[r2SCAN+rVV10] LuNiGa [Pnma]: cell volume per atom = 17 A^3/atom
[r2SCAN] potassium zinc sulfide (K2Zn3S4) [P2/c]: cell volume per atom = 23 A^3/atom
[r2SCAN] Y3Ni6Zn5 intermetallic [Immm]: cell volume per atom = 16 A^3/atom
[r2SCAN+rVV10] Ca5In2Sb6 [Pbam]: cell volume per atom = 30 A^3/atom
[r2SCAN] barium zinc antimonide (Ba2ZnSb2) [Ibam]: cell volume per atom = 36 A^3/atom [measured: volume 35.37 Å³/atom (200 K, diffraction)]
[r2SCAN] lead cadmium oxide (PbCd2O4) [Pbam]: cell volume per atom = 13 A^3/atom
[HSE06] Ga2SnO4F2 [Pnma]: cell volume per atom = 12 A^3/atom
[r2SCAN+U] LiMnPO4 (lithium manganese(II) phosphate) [Pnma]: cell volume per atom = 11 A^3/atom [measured: volume 10.81 Å³/atom (diffraction)]